Calculated properties

revTPSS predicts that monoclinic W3GeSi5 (Cm) ((001) in-plane biaxial strain of +3.6%) has a computed bandgap energy of 0.00 eV.
PBE0 gives orthorhombic GaB3N2P2 (Imm2) ((010) in-plane biaxial strain of +1.6%) a computed bandgap energy of 2.85 eV.
PBE+D3 gives 2H-silver a computed bandgap energy of 0.00 eV. As measured, Ag (Fm-3m) has a band gap of 0 eV (a metal, no gap).
PBE0 gives tetragonal CsPb2Cl5 (I4/mcm) a computed bandgap energy of 5.52 eV. In the lab, it shows an optical gap of 4.27 eV (from a direct Tauc plot, at an unstated temperature, by optical absorption, on a thin single-crystal plate).
MS2 predicts that B2 HfCo (Pm-3m) (at 12 GPa) (remark: not the ground state) has a computed bandgap energy of 0.00 eV.
SCAN predicts that rhombohedral Ag3AsSe3 (R3c) has a computed bandgap energy of 0.99 eV.
PBE gives FeB-type TiSi (Pnma) (+3% uniaxial strain along [001], other dimensions held) a computed bandgap energy of 0.00 eV. As measured, unstrained TiSi (Pnma) has a band gap of 0 eV (metallic, no gap).
PBE0@PBE predicts that orthorhombic CsAuSe (Cmcm) ((001) in-plane biaxial strain of +0.75%) has a computed bandgap energy of 3.24 eV.
HSE06 gives monoclinic LaScTa2O8 (Cm) a computed bandgap energy of 4.98 eV.
r²SCAN+SOC gives an isolated sheet of titanium diselenide a computed bandgap energy of 0.00 eV.
PBEsol predicts that Zr2Ni (I4/mcm) (at 4 GPa) has a computed bandgap energy of 0.00 eV. Measurements on Zr2Ni (I4/mcm) at ambient pressure find a band gap of 0 eV (a metal, no gap).
MS2 gives orthorhombic Ge2ZrSiO6 (Amm2) a computed bandgap energy of 2.68 eV.
GLLB-SC gives an isolated sheet of platinum ditelluride (under an in-plane biaxial strain of +2%) a computed bandgap energy of 1.13 eV.
HSE06@PBE gives Ga3AsP2O12 (C2) (+1.6% biaxial strain in the (001) plane, other dimensions held) a computed bandgap energy of 5.77 eV.
r2SCAN predicts that an isolated sheet of CdZnCl4 has a computed bandgap energy of 4.69 eV.
PBE predicts that an isolated sheet of indium(III) chloride has a computed bandgap energy of 3.76 eV.